Calculated properties

Calculations on the (10-11) surface of Nb<sub>3</sub>Mn<sub>7</sub>FeIn [P3m1] with r²SCAN yield a surface energy of 2.10 J/m2.

Calculations on K2SeBr6 [Fm-3m] with diffusion Monte Carlo on cohesion (with LDA's fixed nodes) yield a cohesive energy by diffusion Monte Carlo of 2.33 eV per atom.

Calculations on CaMgGeO<sub>4</sub> [Pnma] with r²SCAN yield a volume of 12.8 Å³/atom.

With r²SCAN, we obtain for the (110) surface of CaGeN [P4/nmm] a surface energy of 0.54 J/m2.

With HSE06, we obtain for TlSe-type TlInS2 [I4/mcm] a calculated least direct gap of 1.40 eV and a calculated band gap with spin-orbit coupling of 1.18 eV. Experiment gives TlInS2 (layered, C2/c) a smallest direct gap of 2.58 eV (10 K, absorption and reflection spectroscopy) and a band gap of 2.28 eV (fundamental absorption edge).

Calculations on Cs<sub>2</sub>CuF<sub>6</sub> [I4/mmm] with r²SCAN yield a formation energy of -2.22 eV/atom.

With PBEsol+DMFT at 600 K with a fixed double counting, paramagnetic, we obtain for TiAlSi [Cmcm] a paramagnet's gap by DMFT of 0.0 eV, a mass enhancement by DMFT of 1.15, an electronic heat capacity coefficient γ by DMFT, per formula unit of 4.2 mJ/(mol K²), an instantaneous local moment by DMFT of 1.639 μB and a lasting local moment by DMFT of 0.14 μB.

Calculations on Zn<sub>2</sub>V<sub>3</sub>O<sub>8</sub> [P6<sub>3</sub>mc] with HSE06 yield a Young's modulus in HSE06 of 133 GPa, a shear modulus of 49 GPa, a bulk modulus of 166 GPa and a longitudinal sound speed of 6.81 km/s.

With r²SCAN, we obtain for TiReSi [P-62m] a density of 10.17 g/cm³, an energy above competing phases of -222 meV/atom, a cohesive energy of 6.42 eV/atom and a states at Fermi level of 0.21 per eV per atom.

Calculations on inverse spinel Mg<sub>2</sub>SnO<sub>4</sub> [Imma] with r²SCAN yield a mean voltage with Li down to 1.5 V of 1.92 V, a capacity for Li down to 1.5 V of 154 mAh/g, a change of volume with Li down to 1.5 V of 9 % and a share of the capacity that fully reducing Sn could supply of 100 %.

With r²SCAN, we obtain for LiAgI<sub>2</sub> [P3m1] a bulk modulus of 21 GPa.

With r2SCAN+U, we obtain for SrV<sub>4</sub>O<sub>10</sub> [P-1] a bulk modulus of 100 GPa.

With HSE06, we obtain for (CH<sub>7</sub>N<sub>4</sub>)(N<sub>2</sub>SO<sub>2</sub>F<sub>5</sub>) [P-1] a calculated band gap of 5.12 eV.

Calculations on the (021) surface of Gd<sub>3</sub>Os [Pnma] with r²SCAN yield a surface energy of 1.06 J/m2.

With r²SCAN, we obtain for the (10-10) surface of V2GaN [P63/mmc] a work function of 3.93 eV.

Calculations on half-Heusler LiCaAs with HSE06 yield a calculated least direct gap of 2.83 eV.

Calculations on delta-Y<sub>2</sub>S<sub>3</sub> with HSE06 yield a calculated least direct gap of 2.35 eV. When it is measured, the band gap is 2.58 eV (monoclinic).

Calculations on SnF<sub>4</sub> [I4/mmm] with r2SCAN+rVV10 yield a volume of 12.7 Å³/atom. Experiment gives it a volume of 13.01 Å³/atom (diffraction).

With spin-polarised G0W0 from r2SCAN (with PBEsol+U's spin-orbit coupling added), we obtain for MgMo<sub>2</sub>O<sub>4</sub> [Fd-3m] (start: r²SCAN) a band gap by G0W0 from r2SCAN with spin-orbit coupling of 2.29 eV, a splitting of the conduction edge between the spins by G0W0 from r2SCAN with spin-orbit coupling of 0.00 eV and a margin from the conduction edge up to the lowest empty d level by G0W0 from r2SCAN with spin-orbit coupling of 0.00 eV.

With AFQMC on cohesion (against r2SCAN), we obtain for Sr<sub>3</sub>SnI<sub>2</sub> [Immm] a correction by AFQMC to the cohesive energy of -0.01 eV per atom.

Calculations on the (321) surface of Hf<sub>2</sub>Ni [I4/mcm] (no spin) with r²SCAN yield a surface energy of 2.16 J/m2.

Calculations on cubic SrF<sub>2</sub> with r²SCAN yield a density of 4.30 g/cm³, an energy above competing phases of -872 meV/atom and a cohesive energy of 5.42 eV/atom. Measurements on it find a density of 4.277 g/cm³ (fluorite, 298 K, X-ray) and a cohesive energy of 368.3 kcal/mol.

Calculations on YNi<sub>2</sub>Ge<sub>2</sub> [I4/mmm] with r²SCAN yield a volume of 15.9 Å³/atom.

With r2SCANh, we obtain for Ba3Ta5O15 [P4/mbm] a volume of 13.7 Å³/atom.